{"formula": "LaPt5", "sg": "P6/mmm, No. 191", "case": "uniaxially strained by -0.8% along [1-100]", "xc": "DFT-PBEsol", "volume [Å³/atom]": 18, "lab value": "unstrained LaPt5 (P6/mmm): volume 18.42 Å³/atom (diffraction)"}
{"formula": "GeSc", "sg": "Cmcm, No. 63", "case": "+1% biaxial strain parallel to (100)", "xc": "MACE-MPA-0 (machine-learned potential)", "volume [Å³/atom]": 19}
{"formula": "monoclinic TaTe2", "sg": "C2/m, No. 12", "case": "uniaxially strained by -4.5% along [100]", "xc": "PBE+D3(BJ)", "volume [Å³/atom]": 25, "lab value": "unstrained TaTe2 (C2/m): volume 26.32 Å³/atom (diffraction)"}
{"formula": "KLaSn2O6", "sg": "P4/mmm", "case": "-0.8% biaxial strain in the (100) plane", "xc": "MACE-MPA-0 (machine-learned potential)", "volume [Å³/atom]": 14}